DFT results

| compound | space group | system | functional | remark | result | experiment |
|---|---|---|---|---|---|---|
| AlInSb2 | P-4m2 | external pressure of 2 GPa | DFT-LDA | - | V/N 30 Å^3/atom | - |
| Ni4In7Sn | P-43m | - | DFT (r2SCAN) | - | ΔEf -0.2 eV atom⁻¹ | - |
| In2GaTe3 | P-3m1 | - | vdW-DF2 | - | elastic modulus C33 33.76 GPa; elastic modulus C44 9.21 GPa; ν_VRH 0.328; polycrystalline longitudinal sound velocity 2.636 km/s; polycrystalline transverse sound velocity 1.335 km/s; Debye temperature derived from elastic moduli 137.1 K | - |
| Mo2Se6W | Cm | external pressure of 1 GPa | DFT-LDA | - | calculated bandgap energy 0.8 eV | - |
| BaLaN | P4/nmm | - | DFT (r2SCAN) | - | crystal density 4.966 g cm⁻³; avg. NN distance rNN 2.907 Å; unit-cell edge length a 4.626 Å; c lattice constant 9.071 Å; mean distance d_avg of the 4 nearest atoms from the N site 2.458 Å | - |
| zircon-type hafnium(IV) silicate | - | (001) biaxial strain, ε = +3% | DFT (PBEsol) | - | V/N 11 Å^3/atom | unstrained HfSiO4 (I41/amd): volume = 10.73 Å³/atom (diffraction) |
| ZnIrF6 | R-3 | - | hybrid DFT (HSE06) | - | net spin moment 0.1 μB per atom | - |
| BaCu2Se2 | I4/mmm | - | WC | - | V/N 21 Å^3/atom | volume = 21.52 Å³/atom (diffraction) |
| Pt5Rh | P4/mmm | - | PET-OMat-S (machine-learned potential) | - | elastic modulus C44 82.86 GPa; ν_VRH 0.379; polycrystalline longitudinal sound velocity 4.073 km/s; polycrystalline transverse sound velocity 1.799 km/s; Debye temperature derived from elastic moduli 243.2 K | - |
| InScZr | P6_3/mmc | - | DFT (PBEsol) | - | calculated bandgap energy 0.0 eV | - |
| Al2Cu2Se5Zn | Cm | - | DFT (PBEsol) | - | ΔEf -0.6 eV atom⁻¹ | - |
| MgS (magnesium monosulfide) | P6_3mc | P63mc symmetry prior to optimization | PET-OMAD-S (machine-learned potential) | - | V/N 23 Å^3/atom | MgS (Fm-3m): volume = 17.61 Å³/atom (diffraction) |
| Au2BeSe4Si | I-42m | - | optPBE-vdW | - | ΔEf -0.2 eV atom⁻¹ | - |
| Cs3KLi2P2 | Pm | - | DFT (r2SCAN) | - | static dielectric constant ε0 15 | - |
| antiperovskite manganese copper nitride | Pm-3m | - | hybrid DFT (HSE06) | not the ground state; without LO-TO splitting | highest-frequency Γ mode without LO–TO splitting 626 cm-1 | - |
| AuCdNiSr | R3m | - | SevenNet-l3i5 (machine-learned potential) | - | V/N 24 Å^3/atom | - |